DFT results

1. lead metasilicate (space group Pm-3m, #221), -4.5% biaxial strain in (001), no Poisson relaxation: PBEsol E_strain 72.70 meV per atom, mean in-plane stress σ∥ (positive = tensile) -28.81 GPa
2. ordered Al0.5Ga0.5P0.5As0.25Sb0.25 (space group Pmm2, #25): HISS lowest optical phonon frequency at Γ (imaginary shown as negative) 79.62 1/cm
3. InBSb2 (space group P-4m2), +2% uniaxial strain along [100]: r2SCAN mean atomic volume 26.1 Å^3/atom
4. NiRuY4 (space group I422, #97): r²SCAN+rVV10 mean atomic volume 23.8 Å^3/atom
5. PbVO2 (space group R-3m, #166): PBEsol+U electronic density of states near the Fermi level (within about 0.2 eV) 0.980 states/eV per atom, Fermi velocity averaged over the Fermi surface 2.224 10⁵ m/s, electron spin polarization in an energy window around EF 92.16 %, largest single-site spin moment (m_max) 1.878 μ_B
6. Al5N2As3 (space group R3m, #160), under 3 GPa pressure: PBEsol electronic density of states near the Fermi level (within about 0.2 eV) 0.104 states/eV per atom
7. Li2TeI3Br3 (space group Cm, #8): r²SCAN+D3(BJ) (remark: doubtful) average electron effective mass 0.84 m0
8. ScK2CsP2O8 (space group P-3m1, #164), under uniaxial strain of -1.2% in the [11-20] direction: r2SCAN mean ε_trans 0.428 %
9. orthorhombic AgCNS (space group Pnnm, #58), -3% biaxial strain in (001), no Poisson relaxation: r2SCAN (remark: without LO-TO splitting) highest phonon wavenumber at q = 0 (without LO–TO splitting) 2182 1/cm; vs measured: unstrained AgCNS (C2/c): highest zone-centre phonon 2150 cm⁻¹ (powder, Raman)
10. CuInSb (space group P21/m): PBEsol electrical resistivity at 300 K 23.5 micro-ohm cm
11. magnesium hydride (space group Pnma, #62): HSE06+BSE binding energy E_bind of the lowest momentum-direct exciton 0.360 eV, RI at 589 nm (incl. excitons) 2.495; vs measured: MgH2 (P42/mnm): refractive index 1.95 (at 589 nm, middle principal value)
12. MnNa2I5Br (space group I4mm, #107): PBEsol mean atomic volume 35.9 Å^3/atom
13. Cd2PbRb2Se4 (space group C2/m, #12): HISS theoretical VBM–CBM gap 2.32 eV
14. Zn6CuMn (space group P4/mmm, #123), under biaxial strain of -2% in the (001) plane: r2SCAN mean atomic volume 13.6 Å^3/atom
15. TiZrIn (space group P63/mmc): WC (remark: doubtful: it includes the strain energy of another functional's geometry) heat of formation -0.24 eV atom⁻¹
16. Sc2SSeTe (space group P21/m, #11): LDA average electron effective mass 0.68 m0
17. Al6CuRh (space group Cmmm, #65): rSCAN electronic density of states near the Fermi level (within about 0.2 eV) 0.367 states/eV per atom
18. HfScLaBaO6 (space group R3, #146): PBEsol total (electronic + ionic) dielectric constant 18.4
19. calcium nitride (space group P-3m1, #164): TPSSh theoretical VBM–CBM gap 2.36 eV; vs measured: Ca3N2 (α, anti-bixbyite, Ia-3): band gap 1.55 eV
20. NiCu2Al (space group I4/mmm): PBEsol (remark: without LO-TO splitting) highest phonon wavenumber at q = 0 (without LO–TO splitting) 312 1/cm
21. PtMgLaGe2 (space group I-4m2, #119): LDA theoretical VBM–CBM gap 0.00 eV
22. GeAsSe (space group Pnna, #52), under uniaxial strain of +2.25% in the [010] direction: RS-DDH theoretical minimum vertical band gap 2.197 eV
23. CrTiN2 (space group C2/m, #12): PBEsol+DMFT max. long-lived d moment (PM state) 1.989 μ_B, highest instantaneous on-site magnetic moment of the d electrons 2.503 μ_B
24. BeZn2STe2 (space group P63mc): PET-OMAD-S (machine-learned potential) (remark: without LO-TO splitting) highest phonon wavenumber at q = 0 (without LO–TO splitting) 568 1/cm